Simulation summary

CdZn in P-6m2 | LDA | Θ_D (elastic) 171.7 K
CaMgTi2O6 in I-42m | PBEsol (remark: doubtful) | effective mass of electrons 1.12 m₀
SrCo2Ge2 in I4/mmm | PBEsol | calculated density 6.875 g/cm^3 | ⟨d_NN⟩ 2.488 Å | lattice parameter a 3.973 Å | c-axis length 10.73 Å | average nearest-neighbor distance at the 16-coordinate Sr site 3.261 Å [lab value: a = 4.08, c = 10.65 Å]
rock-salt lanthanum antimonide in Fm-3m | PBE | calculated density 6.172 g/cm^3 | ⟨d_NN⟩ 3.273 Å | lattice parameter a 6.546 Å | average nearest-neighbor distance at the 6-coordinate La site 3.273 Å [lab value: a = 6.47 Å (rock-salt)]
KYZr2O6 in P4/mmm | WC (remark: doubtful: it includes the strain energy of another functional's geometry) | E_f -3.24 eV per atom
KHgBr3 in R3c | LDA (VWN) | theoretical band-gap energy 0.32 eV
Mn5S4Se in R3m | MACE-MPA-0 (machine-learned potential) | polycrystalline shear modulus in the Voigt-Reuss-Hill approximation 9.22 GPa | Hill Young's modulus E_H 25.16 GPa | c11 48.87 GPa | c12 25.80 GPa | c13 20.66 GPa | c33 48.33 GPa
aluminum antimonate (AlSbO4) in P3_121 | HSE06@PBE | theoretical lowest direct bandgap 4.556 eV
TiNbSi2 in P4/mmm | PET-MAD-S 1.6 (machine-learned potential) | B_0 129 GPa
Au2CuInSn in P3m1, (11-20)-plane biaxial strain: -1.5% | PBE | D(E) averaged from about 0.2 eV below to about 0.2 eV above E_F 0.329 states/eV per atom | elastic strain energy 1.238 meV per atom | average in-plane stress (tensile positive) -0.758 GPa
HfReS2Te2 in P3m1, at the lattice parameters of MoReS2Te2 | rev-vdW-DF2 | theoretical band-gap energy 0.00 eV
SnSi5C6 in P3m1 | GFN1-xTB (tight binding) | B_0 201 GPa